Computed values

Calculations on HfZrTiN₃ (P3̄m1) (P-3m1 order with 0% unlike pairs) with PET-OMAD-S (machine-learned potential) yield a volume of 10.8 Å³ per atom.
Calculations on GaN (gallium nitride) (P6₃/mmc) (started as P63/mmc) with LDA yield a volume of 11.0 Å³ per atom. Experimentally, GaN (P63mc) has a volume of 11.52 Å³/atom (diffraction).
Calculations on HfNi₂Si₂ (I4/mmm) (+0.8% biaxial strain in the (001) plane) with PET-OMat-S (machine-learned potential) yield a volume of 13.6 Å³ per atom.
With PBE, we obtain for zinc-blende BeSe (F-43m) a volume of 17.3 Å³ per atom.
Calculations on TeMoO₆ (Pmm2) with PBE yield a volume of 14.1 Å³ per atom.
With vdW-DF-C09, we obtain for ScFeGe (P6̄2m) a volume of 14.8 Å³ per atom.
With PBE, we obtain for ScGaAlN₃ (P3m1) a volume of 12.3 Å³ per atom.
With MACE-MPA-0 (machine-learned potential), we obtain for YLuO₃ (P6₃/mmc) a volume of 14.8 Å³ per atom.
With PET-OMAD-S (machine-learned potential), we obtain for Cd2Os2O7 (Fd-3m) (-1% uniaxial strain along [111]) a volume of 11.8 Å³ per atom.
Calculations on B2 ScAg (Pm-3m) with r²SCAN+SOC yield a volume of 19.9 Å³ per atom. In the lab, it shows a volume of 19.86 Å³/atom (diffraction).
With PBEsol, we obtain for VNiSi (F4̄3m) a volume of 13.3 Å³ per atom.
Calculations on θ-Al2O3 (C2/m) (+1.6% biaxial strain in the (001) plane) with CHGNet 0.3.0 (machine-learned potential) yield a volume of 9.9 Å³ per atom. Experimentally, unstrained Al2O3 (C2/m) has a volume of 9.37 Å³/atom (diffraction).
With r2SCAN, we obtain for brannerite-type zinc metavanadate (C2/m) (at 6 GPa) a volume of 10.4 Å³ per atom. Measurements on ZnV2O6 (C2) at ambient pressure find a volume of 11.07 Å³/atom (diffraction).
With PBEsol+D3(BJ), we obtain for CdZnS₂ (R3m) a volume of 21.6 Å³ per atom.
Calculations on MnFe₃B₄ (Pm) with PET-OMat-S (machine-learned potential) yield a volume of 8.1 Å³ per atom.
Calculations on Ag₉InSnBi (Amm2) with MACE-MPA-0 (machine-learned potential) yield a volume of 20.0 Å³ per atom.